Q: What does r2SCAN give for the (001) facet of alpha-magnesium hydride (4.5 Å thick film)?
A: The geometric slab thickness excluding atomic radii is 3.170 angstrom and the minimum nearest-neighbour distance is 1.822 angstrom.

Task: estimate the vdW-DF-cx result for a 2D slab of rhombohedral bismuth telluride (Bi₂Te₃) (R3̄m) (layer number N = 1).
Answer: hole effective mass m_h* harmonically averaged over directions 0.472 m₀

Q: What does PBEsol give for the (100) surface of IrCoGeSi (P21) (13.9 Å film) (remark: doubtful: it includes the strain energy of another functional's geometry)?
A: The surface energy is 1.90 J/m2.

Task: estimate the HSEsol result for a sheet of GeSb2Te4 (R3m) (1 layer).
Answer: computed minimum direct band gap 0.650 eV

Task: estimate the PBE result for Ta at the Mo position in tetragonal Al₅CuMoW (P4/mmm) (sublattice concentration 1/4).
Answer: substitution energy 0.15 eV

Task: estimate the PBEsol result for the (101̄0) facet of trigonal Zr₂HfN₃ (P3̄m1) (11.1 Å thick film).
Answer: mean nearest-neighbour distance 2.165 angstrom, geometric slab thickness excluding atomic radii 9.792 angstrom and minimum nearest-neighbour distance 2.028 angstrom

Q: What does HSE06 give for tetragonal calcium molybdate (CaMoO₄) (I4₁/a)?
A: The computed band gap E_g is 4.86 eV.
Experimentally, it has a band gap of 4.76 eV (single crystal, optical absorption edge).

Task: estimate the PET-OMAD-S+D3(BJ) (machine-learned potential) result for a 2D slab of 2H-cadmium iodide (layer number N = 1).
Answer: cleaving energy 0.36 J/m2

Q: What does SCAN give for Ta2WCN2 (Pm)?
A: The near-Fermi-level density of states (DOS, window half-width ≈ 0.4 eV) is 0.090 states/eV per atom.

Q: What does r2SCAN give for GaAl3PSb2As (Pm)?
A: The a-axis length is 6.808 angstrom, the lattice constant b is 4.132 angstrom and the cell length c is 7.169 angstrom.

Q: What does SCAN give for Si3Ge3N8 (Pm) (remark: doubtful: it includes the strain energy of another functional's geometry)?
A: The ΔE_mix vs. P63/m Ge₃N₄ and P63/m Si₃N₄ is 14.98 meV/atom.

Q: What does LDA give for the (010) facet of monoclinic Ni₂Pt₂MoTi (Cm) (4.1 Å thick film) (remark: doubtful: it includes the strain energy of another functional's geometry)?
A: The surface energy is 3.03 J/m2.

Task: estimate the GFN1-xTB (tight binding) result for monoclinic ordered AlP₀.₅As₀.₅ (Cm).
Answer: bulk modulus 69 GPa

Q: What does PBE give for Al at the B position in a sheet of boron phosphide (BP) (sublattice concentration 1/16)?
A: The CBM depth below vacuum is 4.14 eV.

Task: estimate the PBEsol result for rhombohedral BiSb₃ (R3m).
Answer: volume 31.1 Å³/atom

Task: estimate the r2SCAN result for a 2D slab of WTaTe₃S.
Answer: mean nearest-neighbour distance 2.593 angstrom, out-of-plane distance between the outermost atoms 3.758 angstrom, a-axis length 3.541 angstrom, lattice constant b 6.137 angstrom, mean nearest-neighbour (NN) distance of sulfur for a coordination number of 3 2.423 angstrom and mean nearest-neighbour (NN) distance of tellurium for a coordination number of 3 2.779 angstrom

Task: estimate the LDA result for Al substituting for Ge in Ni4GeSi3 (R3) (1 in 4).
Answer: near-Fermi-level density of states (DOS, window half-width ≈ 0.4 eV) 0.376 states/eV per atom

Task: estimate the LDA result for the (100) facet of monoclinic GaAlO₃ (17.7 Å thick film).
Answer: CBM depth below vacuum 4.36 eV

Task: estimate the PET-OMAD-S (machine-learned potential) result for rhombohedral Si₅CGe₄ (R3m).
Answer: stiffness matrix element C44 44.37 GPa, isotropic Poisson ratio (VRH) 0.266, Vickers hardness (empirical model) 7.347 GPa, polycrystalline longitudinal sound velocity 6.263 km/s, transverse sound velocity v_t of the polycrystalline aggregate 3.537 km/s and Debye temperature from elastic constants 439.6 K

Q: What does MACE-MPA-0 (machine-learned potential) give for the (110) facet of tetrataenite (FeNi) (14.0 Å thick film)?
A: The surface energy is 2.59 J/m2.

Task: estimate the r2SCAN result for the (101̄0) facet of rhombohedral Sc₂CO (R3̄m) (5.6 Å thick film).
Answer: computed band gap E_g 0.00 eV

Q: What does PBE0@PBE give for beta-TaNO?
A: The computed minimum direct band gap is 4.186 eV.
Experimentally, TaNO (P21/c) has a smallest direct gap of 2.67 eV (powder, optical).

Q: What does PBEsol give for a neutral Hf vacancy defect (next to 3 C and 3 N) in monoclinic Ti₃Hf₃C₂N₄ (Cm) (pure-element reservoirs, 36-atom supercell)?
A: The formation energy is 5.19 eV.

Task: estimate the HSE06@PBE result for the (100) surface of HfZrO4 (Pmmn) (7.2 Å film).
Answer: CBM depth below vacuum 1.70 eV